DFT results

DFT (LDA) predicts that ZrOsP (P-62m) (compare: mixture) has a LDA equilibrium volume of 14.83 Å³ per atom and a formation energy in the local density approximation of -1.024 eV atom⁻¹. DFT-r2SCAN gives MgZrN2 (#141) (gap: HSE06, wavelength: 589, thickness: 500) a calculated Kane parameter Ep for the transition across the lowest direct bandgap of 0.00 eV. DFT-HSE06 gives Cu2PtCl6 (R-3) a calculated minimum direct band gap of 2.09 eV. As measured, RhSbTe (pyrite type) has a density of 8.96 g/cm³ (298 K, X-ray density). DFT-r2SCAN predicts that RhSbTe (#31) has a calculated density of 8.42 g/cm^3, a formation energy with respect to competing phases of -68 meV atom⁻¹, a cohesive energy Ec of 3.97 eV atom⁻¹ and a DOS at the Fermi level of 0.12 per eV per atom. DFT-PBE gives β1-Mg3In a heat of formation of -0.08 eV atom⁻¹. r2SCAN+U gives Rb2MgCrF6 (#123) a heat of formation of -3.20 eV atom⁻¹. DFT-r2SCAN predicts that Cr3SiN (#63) has a maximum magnetic moment on an individual atom of 2.07 μ_B, a net magnetization of 0.00 T and a magnitude of the spin polarisation of the Fermi-level density of states of 0.0 %. DFT-r2SCAN gives CaZrNb2N4 (#58) a total magnetic moment per atom of 0.00 Bohr magnetons per atom. DFT-PBE predicts that NaHCl2 (#166) has a bulk modulus B0 of 16 GPa. DFT-r2SCAN predicts that K2Ti2O5 (#12) has a heat of formation of -2.91 eV atom⁻¹. DFT-r2SCAN gives Eu2AlH6Cl (#164) (remark: the magnetic order is undecided) a maximum magnetic moment on an individual atom of 6.73 μ_B, a net magnetization of 1.14 T and an energy gain of the FM state over the most stable alternative spin configuration of 1 meV per magnetic atom. HSEsol predicts that NdAgTe2 (#164) (remark: 4f levels left out) has a calculated minimum direct band gap of 1.30 eV. DFT-r2SCAN predicts that BaVO3 (#194) has an average volume per atom of 13.7 Å³ per atom. DFT-r2SCAN gives anti-Th3P4-type La4Sb3 a shear modulus G of 28 GPa and a Young's modulus of 71 GPa. DFT-r2SCAN predicts that LiAlTe2 (#156) has an average volume per atom of 30.0 Å³ per atom. DFT-r2SCAN gives LaNiMn2O6 (#71) a heat of formation of -2.27 eV atom⁻¹. r2SCAN+D4 gives SiH3Cl (#36) a magnitude of the lattice energy of 31.8 kJ/mol. DFT-PBE gives Cs2NiCl6 (#225) an average volume per atom of 31.9 Å³ per atom. r2SCAN+rVV10 predicts that RbAuSe2 (#71) has a total magnetic moment per atom of 0.00 Bohr magnetons per atom. Experimentally, LuCrO4 (I41/amd) has a volume of 12.76 Å³/atom (diffraction). DFT-PBE gives zircon-type LuCrO4 an average volume per atom of 13.0 Å³ per atom. DFT-r2SCAN gives Sc3B5C (Cmcm) an average volume per atom of 9.7 Å³ per atom. DFT-HSE06 gives CsHgSeF (#12) a total magnetic moment per atom of 0.00 Bohr magnetons per atom. r2SCAN+rVV10 gives Au2WSe4 (#121) a calculated density of 8.20 g/cm^3, a formation energy with respect to competing phases of 155 meV atom⁻¹ and a cohesive energy Ec of 3.96 eV atom⁻¹. r2SCAN+U+rVV10 gives MnPdCl6 (#163) a calculated density of 3.32 g/cm^3 and a formation energy with respect to competing phases of -35 meV atom⁻¹.